DFT results

K2LaLuS4 (C2/m, No. 12); HSE06@PBE; computed VBM–CBM gap 3.42 eV
PbTiO3 (lead titanium oxide) (Pm-3m, No. 221), at a pressure of 20 GPa; CHGNet 0.3.0 (machine-learned potential); V/N 11.4 Å^3/atom [experimental value: PbTiO3 (P4mm) at ambient pressure: volume = 12.67 Å³/atom (158 K, diffraction)]
ScCu2AlO4 (P-3m1, No. 164); PBEsol; single-crystal elastic constant C33 476.4 GPa; single-crystal elastic constant C44 25.92 GPa; VRH Poisson's ratio 0.342; isotropic aggregate VP 6.968 km s⁻¹; shear sound speed (polycrystalline) 3.415 km s⁻¹; elastic-constant Debye temperature TD 509.2 K
TiCoBi (F-43m); WC; lowest zone-center optical phonon frequency (negative if imaginary) 208.7 cm-1